| Formula | Space group | System | Theory | Workfunction [eV] | measured |
|---|---|---|---|---|---|
| dhcp Al | P63/mmc | (0001) surface, 11.8 Å film | DFT (PBEsol) | 4.1 | Al (Fm-3m): work function 4.1 eV (metal in Al-SiO2-Si contact) |
| (001) Ni3Sn4 surface | C2/m, #12 | t_film = 10.0 Å | DFT (PBEsol) | 4.4 | - |
| vacancy-ordered double perovskite Cs2WCl6 | Fm-3m | (110) surface, 14.3 Å film | DFT (r2SCAN) | 4.2 | - |
| TiNbGe2 | Cmmm | (010) surface, 4.7 Å film | RPBE | 3.3 | - |
| (110) TiNbCu4 surface | Amm2, #38 | t_film = 7.7 Å | DFT (r2SCAN) | 3.8 | - |
| (110) MoGeSi surface | I4mm, #107 | t_film = 11.5 Å | DFT (r2SCAN) | 4.2 | - |
| (110) Mo surface | - | t_film = 4.5 Å | PBE+rVV10L | 4.5 | work function 4.95 eV ((110) face) |
| CsMn2P2 | I4/mmm | (101) surface, 7.3 Å film | DFT (PBEsol) | 3.8 | - |
| NiIn2 | I4/mcm | (101) surface, 8.4 Å film | DFT (r2SCAN) | 4.3 | - |
| (11-20) GeSnC2 surface | R3m, #160 | t_film = 3.4 Å | DFT (PBEsol) | 4.1 | - |
| Ru5Pt | Pmmn | (010) surface, 12.9 Å film | DFT (r2SCAN) | 5.2 | - |
| Ta3B4 | Immm | (010) surface, 6.5 Å film | DFT (PBE) | 4.6 | - |